First-principles data

Q: What does BEEF-vdW give for Cd₃Zn₄SSe₆ [Cm]?
A: The theoretical direct gap Eg,dir is 0.918 eV.

Q: What does evGW0@r2SCAN give for Sc₃GaAl₄N₈ [Cm]?
A: The theoretical direct gap Eg,dir is 4.681 eV.

Q: What does B3LYP give for SrGe2I6 [C2/m] (-2% biaxial strain in the (001) plane)?
A: The theoretical direct gap Eg,dir is 3.562 eV.

Q: What does LDA give for LiTlTiF₆ [P312] (biaxially strained by +3% in the (0001) plane, cell otherwise fixed)?
A: The theoretical direct gap Eg,dir is 3.883 eV.

When SrCuSF (P4/nmm) is measured, the band gap is 3.1 eV.
Q: What does HSE06 give for SrCuSF [P4/nmm]?
A: The theoretical direct gap Eg,dir is 2.825 eV.

Task: estimate the r2SCAN-L result for CsKMgPb [Amm2] (remark: doubtful: the gap is so narrow that the bands may be crossed or inverted).
Answer: theoretical direct gap Eg,dir 0.186 eV

Task: estimate the HSE06 result for ZrV₂Se₄ [Cm].
Answer: theoretical direct gap Eg,dir 0.778 eV and maximum local spin moment 2.505 μ_B

In the lab, CdCu2GeSe4 (I-42m) shows a band gap of 1.29 eV (300 K).
Q: What does N12-SX give for kesterite CdCu₂GeSe₄?
A: The theoretical direct gap Eg,dir is 0.988 eV and the median of the optical transition energies is 4.222 eV.

As measured, unstrained WSe2 (2H, P63/mmc) has a smallest direct gap of 1.78 eV (single crystal, 117 K, A exciton series limit, n = 2 to 5, thickness above 200 nm, exciton absorption series).
Task: estimate the LDA result for 2H-WSe₂ [P6₃/mmc] (applied [112̄0]–[11̄00] shear of +3.38%).
Answer: theoretical direct gap Eg,dir 1.465 eV

Measurements on Xe (solid, Fm-3m) find a band gap of 9.33 eV.
Task: estimate the HSE12+SOC result for Xe [Fm-3m].
Answer: theoretical direct gap Eg,dir 7.272 eV and median of the optical transition energies 11.12 eV

Task: estimate the r2SCAN+SOC result for AgZnF₃ [Pm3̄m].
Answer: theoretical direct gap Eg,dir 2.606 eV

Measurements on Ba2BiNbO6 (double perovskite, R-3) find a smallest direct gap of 3.24 eV (film, UV-vis transmission and reflection).
Task: estimate the HSE06 result for Ba₂BiNbO₆ [I4/m].
Answer: theoretical direct gap Eg,dir 3.319 eV

Q: What does HSE06 give for TiGeO₄ [Cm]?
A: The theoretical direct gap Eg,dir is 4.523 eV.

Task: estimate the Hartree-Fock result for CuGaSi₂O₆ [R3] (biaxially strained by +2% in the (0001) plane, cell otherwise fixed).
Answer: theoretical direct gap Eg,dir 12.66 eV

Task: estimate the HSE06 result for CdHgZnTe₃ [P3m1].
Answer: theoretical direct gap Eg,dir 0.945 eV

Q: What does HSE06+D3 give for Hf₄ZrS₆Se₄ [P3m1]?
A: The theoretical direct gap Eg,dir is 2.046 eV.

Task: estimate the non-SCC DFTB+LJ (tight binding) result for MoS₂ [P6̄m2] (biaxially strained by +3% in the (0001) plane, cell otherwise fixed).
Answer: theoretical direct gap Eg,dir 1.789 eV

Q: What does HISS give for a sheet of Hf3TiS8 (on the lattice of Hf3TiSe8)?
A: The theoretical direct gap Eg,dir is 2.265 eV.

Q: What does DSH give for SnTiBr₆ [C2/m] (lattice fixed to that of SnZrBr₆)?
A: The theoretical direct gap Eg,dir is 2.294 eV.

Q: What does mBJ give for Cd₄HgSe₅ [I4̄]?
A: The theoretical direct gap Eg,dir is 1.477 eV.

Q: What does HSE06 give for CaO₆Br₂ [C2/c]?
A: The theoretical direct gap Eg,dir is 5.616 eV.

Task: estimate the TASK result for PbSn₂Mg₂Te₅ [I4mm] ([110] axis strained uniaxially by +3%).
Answer: theoretical direct gap Eg,dir 1.068 eV

Q: What does r2SCANh give for BaTi₂O₅ [C2/m]?
A: The theoretical direct gap Eg,dir is 3.632 eV.

Task: estimate the GW (G₀W₀@PBEsol) result for Sr₂Ti₃O₈ [C2/m].
Answer: theoretical direct gap Eg,dir 5.069 eV

Task: estimate the evGW@r2SCAN result for AsCl₅ [P2₁/c].
Answer: theoretical direct gap Eg,dir 4.474 eV

Measurements on PbSnO3 (Fd-3m) find a band gap of 2.8 eV (powder, UV-vis diffuse reflectance).
Task: estimate the LDA result for PbSnO₃ [C2/m].
Answer: theoretical direct gap Eg,dir 2.143 eV

Q: What does LDA give for CO2-III [Cmce] (at 4 GPa)?
A: The theoretical direct gap Eg,dir is 6.600 eV.

Task: estimate the HSE06 result for NaIn₄I₅ [R3̄m].
Answer: theoretical direct gap Eg,dir 2.066 eV

In experiments on unstrained ZnGeP2 (I-42d), the smallest direct gap is 2.39 eV (300 K, reflectance spectra).
Q: What does r2SCAN give for chalcopyrite-type ZnGeP₂ ([110] axis strained uniaxially by +1%)?
A: The theoretical direct gap Eg,dir is 1.548 eV.

Q: What does WC give for a sheet of CdBr2 (+2% uniaxial strain in its plane, at right angles to a shortest lattice vector)?
A: The theoretical direct gap Eg,dir is 3.178 eV.

Task: estimate the HSE06+D3(BJ) result for C₁₀H₁₀Cl₄N₂Pt [C2/m] (P = 3 GPa).
Answer: theoretical direct gap Eg,dir 2.171 eV

Task: estimate the evGW@r2SCAN result for CTe₂ [P4₂/mnm].
Answer: theoretical direct gap Eg,dir 3.124 eV